* NbW₂MoSe₈ (space group Pmm2): rev-vdW-DF2 longest distance from Se to its first shell of neighbours 2.599 Å
* murdochite-type Ni₆MnO₈: DFT-PBE (remark: not the ground state) net magnetic moment 0.91 μB/atom
* TiSiC₂ (space group P3m1), [0001] axis strained uniaxially by +1%: DFT-PBEsol (remark: without LO-TO splitting) highest zone-center phonon frequency 719 cm-1
* InGa₂N₃ (space group Cm), [010] axis strained uniaxially by -1%: DFT-PBEsol mean electron effective mass 0.09 m_e
* NbN (space group Fm-3m): PET-OMat-S (machine-learned potential) formation energy -0.90 eV/atom; vs experiment: NbN (phase not stated): formation enthalpy -237.42 kJ/mol (298 K)
* BaFe₂S₃ (space group Cmcm), [100] axis strained uniaxially by -0.75%: PET-MAD-S 1.6 (machine-learned potential) volume 19.8 Å³/atom; vs experiment: unstrained BaFe2S3 (Cmcm): volume 21.70 Å³/atom (diffraction)
* ScBi₂FeO₆ (space group R3), under biaxial strain of +2% in the (0001) plane: DFT-PBEsol (remark: not the ground state; doubtful) hole mass (harmonic mean over directions) 3.303 m_e
* PbSi₃C₂Ge₂ (space group P3m1): rSCAN (remark: doubtful: it includes the strain energy of another functional's geometry) formation energy 0.60 eV/atom
* D022 VPt3 (space group I4/mmm), -3% uniaxial strain along [110]: MEAM (force field) energy relative to the unstrained cell 11.71 meV/atom, uniaxial stress, positive in tension -9.104 GPa
* ordered Al₀.₂₅In₀.₇₅Sb (space group P-43m): DFT-PBE (remark: doubtful; without LO-TO splitting) highest zone-center phonon frequency 270 cm-1
* ordered Hg₀.₅Cd₀.₅S₀.₅Te₀.₅ (space group R3m): TPSS computed band gap 0.00 eV
* WO3 (space group P4/nmm): DFT-r2SCAN computed band gap 0.93 eV; vs experiment: WO3 (monoclinic, P21/c): band gap 2.61 eV (powder, UV-vis diffuse reflectance)
* GaAlNP (space group P3m1), +2% biaxial strain in the (0001) plane: DFT-PBEsol strain normal to the (0001) plane -1.111 %
* ScIn2P2As (space group P-6m2): PBE+D3(BJ) formation energy -0.20 eV/atom
* CdSn₅Se₆ (space group Pmm2): rVV10 volume 27.9 Å³/atom
* Y₂OTe₂ (space group P-6m2), [0001] axis strained uniaxially by -2%: AM05 volume 26.6 Å³/atom